First-principles data

Within HSE06 hybrid DFT, ZnIn2ZrN4 (zinc indium zirconium nitride) in I-4, #82 is found to have a computed band gap of 2.43 eV. As4Ga5Sb in I-4, #82 was studied in r2SCAN meta-GGA, where its computed band gap equals 0.79 eV. NiAs-type PtSn was studied in HISS, where its computed band gap equals 0.00 eV. In experiments on PtSn (P63/mmc), the band gap is 0 eV (B8_1, a metal, no gap). SrNbNO2 in Ima2 was studied in GW (G0W0@r2SCAN), where its computed band gap equals 2.98 eV. Measurements on SrNbNO2 (phase not stated) find a band gap of 1.8 eV. Within DFT-LDA, As3Ga4InP2 in R3m, #160 (at 4 GPa) is found to have a computed band gap of 0.78 eV. Within HSE12, the Y-Zn-Ga compound YZnGa in P63mc, #186 (at 4 GPa) is found to have a computed band gap of 0.00 eV. CeAu2Al in Fm-3m (on the lattice of CeAu2In) was studied in WC, where its computed band gap equals 0.00 eV. Within revM11, CdZn4Se5 in R3m (-2.25% biaxial strain in the (0001) plane) (remark: doubtful: the k-mesh, or the interpolation on it, may be too coarse) is found to have a computed band gap of 7.76 eV. In the lab, Cd0.2Zn0.8Se (alloy, zincblende, F-43m) shows a band gap of 2.37 eV (film, 300 K, spectroscopic ellipsometry). As4In5Sb in I-4, #82 was studied in r2SCAN meta-GGA (remark: doubtful: the gap is so narrow that the bands may be crossed or inverted), where its computed band gap equals 0.04 eV. AlSbTeZn in R3m, #160 was studied in evGW0@r2SCAN, where its computed band gap equals 2.35 eV. Within HSE06 hybrid DFT, InGa2Al3Sb6 (indium gallium aluminum antimonide) in P3m1, #156 (+2% biaxial strain in the (11-20) plane, other dimensions held) is found to have a computed band gap of 0.51 eV. In2AlN3 (indium aluminum nitride) in I-4m2, #119 (+1.5% biaxial strain in the (001) plane, other dimensions held) was studied in M06-HF, where its computed band gap equals 7.62 eV. the Au-Al compound Au5Al3 in Cmmm, #65 was studied in DFT (PBEsol), where its computed band gap equals 0.00 eV. LiRh2NiC in P4/mmm (on the lattice of MgRh2NiC) was studied in HSE06 hybrid DFT, where its computed band gap equals 0.00 eV. Within HSE06 hybrid DFT, the Sc-Zr-In compound ScZrIn6 in P4/mmm, #123 is found to have a computed band gap of 0.00 eV. Within HSE06 hybrid DFT, BiSc3SeTe5 in Cm, #8 (+1% biaxial strain in the (100) plane) is found to have a computed band gap of 1.30 eV.